First-principles data

tin dioxide (P3₂21, trigonal)
functional: MACE-MPA-0 (machine-learned potential)
volume: 19 Å³ per atom
experimental value: SnO2 (P42/mnm): volume = 11.97 Å³/atom (diffraction)

Al₄AsP₃ (P-43m, cubic)
functional: GFN1-xTB (tight binding)
shear modulus (Hill average): 35.77 GPa
Young's modulus (Hill average): 91.62 GPa
highest zone-centre vibration of the computed cell: 379.9 cm⁻¹
energy of mixing from AlP and AlAs in the F-43m structure: -21.69 meV/atom
Poisson's ratio (Hill average): 0.281
Vickers hardness (empirical estimate): 5.401 GPa

L12 Pt₃Mn (Pm-3m, cubic), (111) surface, 6.8 Å slab
functional: DFT-PBEsol
magnetic moment: 1.2 μB per atom

RhAsI (P3m1, trigonal), 2D slab, N = 2 layers
functional: PBE+D3(BJ)
remark: doubtful
work function: 4.6 eV

niobium tungsten vanadium carbide (NbW₂V₃C₃) (R3, rhombohedral)
functional: DFT-PBEsol
density of states within about 0.4 eV of the Fermi level: 0.467 states/eV per atom
energy of mixing from NbVC and WVC in the P3m1 structure: -13.87 meV/atom

In₂Al₂AsSb₃ (Amm2, orthorhombic)
functional: DFT (LDA)
volume: 29 Å³ per atom

intermetallic AuAg (Pmmn, orthorhombic)
functional: DFT-PBEsol
density of states within about 0.2 eV of the Fermi level: 0.297 states/eV per atom

sodium antimonite (C2/c, monoclinic)
functional: DFT-PBE
electron effective mass: 0.48 electron masses

zinc blende gallium arsenide
functional: DFT-PBE
density: 5.062 g/cm³
mean distance to the nearest neighbour: 2.488 Å
mean distance from Ga to its 4 nearest neighbours: 2.488 Å
experimental value: density = 5.32 g/cm³ (zincblende, 300 K)

GaAl₂In₃P₃As₃ (Cm, monoclinic), (010) surface, 6.1 Å slab
functional: PET-OMAD-S (machine-learned potential)
surface energy: 0.8 J/m²

Zn₄Te₃S (P-43m, cubic)
functional: DFT (r2SCAN)
highest zone-centre vibration of the computed cell: 255.2 cm⁻¹
energy of mixing from ZnTe and ZnS in the F-43m structure: 46.47 meV/atom

Sb₂SeTe₂ (R3m, rhombohedral)
functional: HSE06@PBE
calculated band gap: 0.2 eV
experimental value: Sb2SeTe2 (alloy, R-3m): band gap = 0.24 eV (300 K, infrared transmission)

intermetallic Ir₃Rh (C2/m, monoclinic), (010) surface, 6.8 Å slab
functional: DFT (r2SCAN)
density of states within about 0.2 eV of the Fermi level: 1.487 states/eV per atom

hafnium germanate (Cmmm, orthorhombic)
functional: HSE06@PBE
calculated smallest direct gap: 3.438 eV

Pt2Mo-type Ni₂V (Immm, orthorhombic), (010) surface, 7.0 Å slab
functional: PET-OMat-S (machine-learned potential)
surface energy: 2.8 J/m²

SnSi₄C₅ (I-4m2, tetragonal), point defect N_C (site 3 of 3), site fraction 1/25
functional: DFT (r2SCAN)
remark: doubtful
substitution energy: -0.3 eV